DFT results

Q: What does DFT-PBE give for NbO8ScSi2 (I-4m2)?
A: The volume is 10.6 Å³/atom.

Task: estimate the DFT (LDA) result for ordered Ta0.5Nb0.5Co2 (R-3m) (no spin).
Answer: calculated band gap 0.00 eV

Q: What does PBE+rVV10L give for omega-phase Ti?
A: The volume is 16.9 Å³/atom.
As measured, Ti (P63/mmc) has a volume of 17.66 Å³/atom (diffraction).

Q: What does MACE-MPA-0 (machine-learned potential) give for Ge2InSbTe5 (R3m) (remark: doubtful: it includes the strain energy of another functional's geometry)?
A: The formation energy is -0.16 eV/atom.

Q: What does DFT-PBEsol give for V3Mn3Sn2 (Amm2)?
A: The lattice constant a is 4.354 Å, the lattice constant b is 5.530 Å, the lattice constant c is 9.412 Å, the density is 8.135 g/cm³, the mean distance to the nearest neighbour is 2.430 Å and the shortest distance from Mn to its first shell of neighbours is 2.320 Å.

Task: estimate the DFT-PBEsol result for InSb-I (+0.8% uniaxial strain along [111]).
Answer: energy relative to the unstrained cell 0.432 meV/atom and uniaxial stress, positive in tension 0.522 GPa

Q: What does PET-MAD-S 1.6 (machine-learned potential) give for Pb4Se5Sn (I4/mmm) (remark: without LO-TO splitting)?
A: The highest zone-center phonon is 147 cm-1.
As measured, Pb0.8Sn0.2Se (alloy, Fm-3m) has a highest zone-centre phonon of 49 cm⁻¹ (film, 300 K, infrared reflectance).

Q: What does PET-OMat-S (machine-learned potential) give for SnSi2Ge3 (Cm) (Imm2 order)?
A: The volume is 24.3 Å³/atom.